At the HSE06 level, europium platinum germanide (EuPtGe3) (I4mm, tetragonal) shows a net moment of 1.38 μB per atom. In the lab, it shows a saturation moment per atom of 1.3 μB (BaNiSn3-type tetragonal, single crystal, in a saturating field, 1.85 K, magnetisation).
At the LDA level, a free-standing 2D crystal of ordered WS1.5Te0.5 (P2/m, monoclinic) (thickness 1 layer) (remark: doubtful) shows an electron affinity of 3.53 eV.
According to N12-SX, magnesium vanadium oxide (MgVO3) (Cmcm, orthorhombic) has a largest spin moment on one atom of 0.965 μB.
At the GAM level, the intermetallic Zr4CoAg(101) surface (P4/mcc, tetragonal) (d_slab = 6.2 Å) shows a work function of 3.36 eV.
At the r²SCAN level, a neutral Al vacancy defect (site 2 of 2) in intermetallic VCu5Al2 (Pmmm, orthorhombic) (simulation box of 32 atoms) shows a density of states within about 0.4 eV of the Fermi level of 0.351 states/eV per atom, a net spin moment of the cell of 0.000 μB and a largest spin moment on one atom of 1.996 μB.
According to PBEsol, a neutral interstitial O atom in neptunium germanide (NpGe3) (P4/mmm, tetragonal) (Ge-rich limit, 32-atom supercell) has a defect formation energy of -0.95 eV.
At the PBEsol+SOC level, the (001) surface of americium phosphide (AmP) (Fm-3m, cubic) (d_slab = 11.2 Å) shows a density of states within about 0.2 eV of the Fermi level of 2.105 states/eV per atom, a largest spin moment on one atom of 5.755 μB and a largest orbital moment on one atom, in size of 1.123 μB.
At the HSE06 level, neutral Mg on the Ni site in Mg2Ni3Si Laves phase (simulation box of 24 atoms) shows a density of states within about 0.4 eV of the Fermi level of 0.271 states/eV per atom.
At the r²SCAN level, hafnium titanium oxide (HfTi2O) (Cmmm, orthorhombic) shows an energy of formation of -1.56 eV per atom.
At the r2SCAN+D3(BJ) level, platinum telluride (PtTe) (R-3m, rhombohedral) shows a volume of 22.8 Å³ per atom. As measured, it has a volume of 22.65 Å³/atom (diffraction).
At the LDA level, intermetallic Ti3Al (I4/mmm, tetragonal) shows a density of states within about 0.4 eV of the Fermi level of 1.116 states/eV per atom.
At the HSE06 level, Ir2Al8Ge (C2/m) shows a density of states within about 0.4 eV of the Fermi level of 0.204 states/eV per atom.